zinc-blende GaAs in F-43m | GGA-PBE | H_V (empirical estimate) 6.098 GPa | polycrystalline P-wave velocity 4.767 km s⁻¹ | speed of sound (shear waves, polycrystal) 2.827 km s⁻¹ | Debye temperature from elastic wave velocities 324.2 K [measured: Knoop hardness 7.35 GPa (Knoop microindentation), longitudinal speed of sound 5.24 km/s, transverse speed of sound 3.35 km/s (300 K), Debye temperature 344 K (zincblende, 300 K)]
HgTe in F-43m | rSCAN | mean atomic volume 36 Å3/atom [measured: volume 33.85 Å³/atom (diffraction)]